formula  space group  case  measured  theory  remark  ΔHf [eV atom⁻¹]
S2 Se2 Te2 Zr3  P1  P1 ordering, 60% unlike pairs  -  HSE06+D3(BJ)  doubtful: it includes the strain energy of another functional's geometry  -1.44
Ag2 Bi4 Mg2 Sr3  P-3m1  -  -  r2SCAN+D3(BJ)  doubtful: it includes the strain energy of another functional's geometry  -0.73
Cr1 Cs1 S2  Immm  magnetic ordering: ferromagnetic  -  GGA-PBEsol  -  -0.95
Al1 F5 V1  Immm  -  -  r²SCAN  -  -3.50
GaAlO3  P2/m  -  -  r²SCAN  -  -2.59
Ge1 Si3 Sn6  R3m  -  -  TPSS  doubtful: it includes the strain energy of another functional's geometry  0.16
CuAlF5  Immm  -  -  TM  doubtful: it includes the strain energy of another functional's geometry  -2.71
Al2 S2 Se3  Cm  -  -  r²SCAN  -  -0.74
Cu1 Ta1  P21/m  -  -  r²SCAN  -  0.12
mitrofanovite Pt3Te4  -  -  -  r²SCAN  doubtful: it includes the strain energy of another functional's geometry  -0.41
La2 Pd4 Pt3  Fmmm  -  -  GGA-PBEsol  -  -0.75
Pt2 S3 Se3 Ti1  Cm  -  -  HSE  doubtful: it includes the strain energy of another functional's geometry  -0.71
S1 Se1 Zn2  P-4m2  -  -  MACE-MPA-0 (machine-learned potential)  -  -0.76
InTlF6  R-3  -  -  r²SCAN  -  -2.39
Mg3SnSe4  I-42m  -  -  GGA-PBEsol  -  -0.91
Cs1 Li1 Na1 Ni1 O2  I-4m2  -  -  GGA-PBEsol  -  -1.07
Nb2AlC MAX phase  P63/mmc  -  -  optB86b-vdW  doubtful: it includes the strain energy of another functional's geometry  -0.59
B20 CoSi  P213  -  formation enthalpy -24 kcal/mol (FeSi type)  HSE  -  -0.38
FeCo2PtN  P4/mmm  -  -  HSE  doubtful: it includes the strain energy of another functional's geometry  -0.25
TaTi3V6W2  R-3m  R-3m order with 12% unlike pairs  -  HSE  doubtful: it includes the strain energy of another functional's geometry  0.00
Li3 S1 Sb1 Se3  R3m  -  -  GGA-PBEsol  -  -0.69
HfRhPdZn  I-4m2  -  -  rSCAN  doubtful: it includes the strain energy of another functional's geometry  -0.80
C4H6N6Se3  C2/c  -  -  r2SCAN+rVV10  -  0.04
Na5InF8  I-4  -  -  rSCAN  doubtful: it includes the strain energy of another functional's geometry  -2.90
Cu6SiO8  F-43m  -  -  GGA-PBEsol  -  -0.56
Cd5 Pb3 S7 Te1  Cm  -  -  HSE  -  -0.56
Al2 Cu2 Pt1 Ru1  Fmm2  -  -  PET-OMat-S (machine-learned potential)  -  -0.11
O4 Pb1 Sr2  I4/mmm  -  O4 Pb1 Sr2 (Pbam): formation enthalpy -1565 kJ/mol (powder, 298.15 K, isoperibol solution calorimetry in 6M HCl)  RPA@r2SCAN  -  -2.20
Al1 Au6 Y2  C2/m  -  -  MACE-MPA-0 (machine-learned potential)  -  -0.66
Hf2 O6 W1  C2  -  -  LDA  doubtful: it includes the strain energy of another functional's geometry  -2.81
Ba2 La1 O6 Sb1  P4/mmm  -  -  r²SCAN  -  -2.65
Ag1 O5 Se2  C2/c  -  -  rev-vdW-DF2  -  -0.70